Calculated properties

r²SCAN predicts that La5Ge3F (I4/mcm) has a volume of 26.8 Å³/atom.

r²SCAN gives La5In2Ge (Pbam) a volume of 31.8 Å³/atom.

r²SCAN+rVV10 gives NaSbI$_4$ (C2/m) a volume of 38.7 Å³/atom.

r²SCAN gives K$_2$BeH$_4$ (Pnma) a volume of 14.4 Å³/atom.

r²SCAN gives FePd$_8$Ag$_2$ (C2/m) a volume of 15.1 Å³/atom.

r²SCAN+rVV10 predicts that BeGa$_2$Te$_4$ (I-4) has a volume of 28.3 Å³/atom.

r²SCAN+rVV10 predicts that As$_{16}$Te$_3$ (R-3m) has a volume of 23.4 Å³/atom.

r²SCAN predicts that CoRh (P-6m2) has a volume of 12.6 Å³/atom.

r²SCAN gives ZrRh$_6$Zn$_5$ (Cmmm) a volume of 13.9 Å³/atom.

r²SCAN+U gives CrVO4-type titanium(III) orthophosphate (Cmcm) a volume of 11.3 Å³/atom. In experiments on it, the volume is 11.09 Å³/atom (diffraction).

r²SCAN+U gives Ba$_3$Sc$_2$NpO$_9$ (P-3m1) a volume of 14.8 Å³/atom.

r²SCAN+rVV10 gives C$_8$H$_{14}$Cl$_5$InN$_6$O$_3$ (P-1) a volume of 11.2 Å³/atom.

r²SCAN gives Cu3Ga4Se8 (P-4) a volume of 22.6 Å³/atom.

r²SCAN+rVV10 gives BiMgInCl$_6$ (P-31c) a volume of 29.6 Å³/atom.

r²SCAN gives Ba$_6$In$_2$Sn (Immm) a volume of 47.1 Å³/atom.

r²SCAN+rVV10 predicts that Ba4Tb2Cd3S10 (Cmc21) has a volume of 26.1 Å³/atom.